hybrid DFT (HSE06) run on BaO4Pd3 (Pm-3n) (remark: doubtful: it includes the strain energy of another functional's geometry) finished: formation energy = -1.11 eV/atom
SevenNet-0 (machine-learned potential) run on Cu2GaMn (Fm-3m) finished: formation energy = -0.03 eV/atom
DFT (r2SCAN) run on CaHgBr2 (R-3m), (11-20) surface, 6.2 Å film finished: electron affinity = 2.01 eV
r2SCAN+D3(BJ) run on S2Se4Sn2Zr (Cm), atomically thin sheet, number of layers: 2 (remark: doubtful) finished: ionization potential = 6.38 eV
rMGGAC run on Fr2Na3Br5 (C2/m), (100) surface, 13.2 Å film finished: electron affinity = 0.86 eV
r2SCAN+rVV10 run on Cd2Zn3Te5 (Cm), neutral H interstitial, 30-atom cell finished: net spin moment of the cell = 1 μB, largest spin moment on one atom = 0.424 μB
HISS+SOC run on ordered MoSe1.5Te0.5 (C2/m) finished: calculated band gap = 1.30 eV [observed: MoSe1.5Te0.5 (alloy, P63/mmc): optical gap 1.42 eV (1 layer, photoluminescence peak)]
DFT (PBEsol) run on Nb2Ti3 (I4/mmm), neutral hydrogen interstitial, supercell of 25 atoms finished: density of states within about 0.4 eV of the Fermi level = 1.416 states/eV per atom
DFT (r2SCAN) run on Rh7Sb6Yb4 (Im-3m) (remark: doubtful: two programs disagree under PBEsol) finished: density of states within about 0.4 eV of the Fermi level = 3.596 states/eV per atom
AM05 run on FeB (Cmcm) finished: density of states within about 0.4 eV of the Fermi level = 0.777 states/eV per atom, spin polarisation near the Fermi level = -48.28 %, largest spin moment on one atom = 1.523 μB [observed: FeB (Pnma): ordered moment 1.1 μB (for Fe, 4 K, magnetisation)]
DFT (PBEsol) run on Cu4HfSc5 (P4/mmm), substitutional tantalum on the hafnium site, 1 in every 4 substituted finished: density of states within about 0.4 eV of the Fermi level = 0.913 states/eV per atom
vdW-DF run on Al2Fe3Si3 (P-1), substitutional tantalum on the iron site (12-fold site), 1 in every 12 substituted (remark: doubtful: it includes the strain energy of another functional's geometry) finished: substitution energy = 2.45 eV
DFT (r2SCAN) run on ordered CdS0.2Se0.8(100) slab (I-4), 19.1 Å thin film finished: electron affinity = 5.01 eV
rVV10 run on Cu2HfSe3 (P21/m), neutral copper antisite on the hafnium site, supercell of 24 atoms (remark: doubtful) finished: calculated widest gap near the Fermi level = 0.367 eV
hybrid DFT (HSE06) run on stannite CdCu2GeSe4, substitutional palladium on the germanium site, 1 in every 5 substituted finished: calculated widest gap near the Fermi level = 0.254 eV, calculated gap between filled and empty levels = 0.053 eV [observed: undoped CdCu2GeSe4 (α, stannite type, I-42m): band gap 1.29 eV]
mBEEF run on Ag3Al(001) slab (C2/c), 9.4 Å thin film (remark: doubtful: it includes the strain energy of another functional's geometry) finished: surface energy = 0.79 J/m2
hybrid DFT (HSE06) run on Fe6Ge2P(10-10) slab (P-62m), 21.8 Å thin film finished: density of states within about 0.2 eV of the Fermi level = 0.304 states/eV per atom, spin polarisation near the Fermi level = 14.39 %, largest spin moment on one atom = 3.101 μB
GAM run on CoO2Se2Sr2Zn (Cm) finished: largest spin moment on one atom = 2.233 μB
DFT (PBEsol) run on In2Te(010) slab (Cmcm), 19.4 Å thin film finished: surface energy = 0.36 J/m2
hybrid DFT (HSE06) run on TaReSi (P-62m), (10-10) surface, 17.8 Å film finished: work function = 4.61 eV
hybrid DFT (HSE06) run on La4Fe4Si5Ge3 (Cm) (remark: doubtful: it includes the strain energy of another functional's geometry) finished: energy of mixing from LaFeSi2 and LaFeGe2 in the P21/m structure = -14.95 meV/atom
rVV10 run on ordered Hf0.5Ti0.5Te2 (P2/m) (remark: without LO-TO splitting) finished: highest zone-center phonon = 224 cm-1
DFT (r2SCAN) run on AgCuLaY(110) slab (P4mm), 7.5 Å thin film finished: density of states within about 0.2 eV of the Fermi level = 0.852 states/eV per atom
DFT (PBEsol) run on Fe2MoV5 (I4/mmm) finished: density of states within about 0.4 eV of the Fermi level = 0.806 states/eV per atom